Calculated properties

the Ni-Cu compound Ni3Cu7 (R-3m, rhombohedral) was studied in r2SCAN, where its volume per atom equals 11.1 Å³/atom.

The (101) facet of Hf5Si4 (hafnium silicide) (P41212, tetragonal) was studied in r2SCAN, where its workfunction equals 4.47 eV.

The (111) facet of Li-Pd compound LiPd7 (Fm-3m, cubic) was studied in RPBE, where its RPBE ΔE_ads(*C) equals 2.08 eV.

A neutral Co vacancy in TiFeCoSi (titanium iron cobalt silicide) (F-43m, cubic) (under cobalt-rich conditions) was studied in r2SCAN, where its formation enthalpy equals 0.86 eV.

Sn2Nb2O7 (tin niobium oxide) (P-1, triclinic) (treated as non-magnetic) was studied in r2SCANh, where its calculated energy gap equals 2.68 eV. Measurements on Sn2Nb2O7 (pyrochlore, cubic, Fd-3m) find a band gap of 2.22 eV (powder, UV-vis diffuse reflectance).

Within a fit to the RPA's screening (on r2SCAN's bands), Ga2AlN3 (gallium aluminum nitride) (Cmc21, orthorhombic) is found to have a screening parameter μ of 1.41 Å⁻¹.

Within HSE06, Cu2InAlSe4 (I-4) is found to have a calculated Eg^dir of 1.50 eV, a calculated Eg (with SOC) of 1.44 eV, a crystallographic density Dx of 5.19 g/cc and a ΔE vs. competing phases of 3 meV/atom.

Within r2SCAN, a (111)-oriented double perovskite UZnSr2O6 surface (remark: perhaps lowered by a distortion) is found to have a specific surface energy of 0.87 J m-2.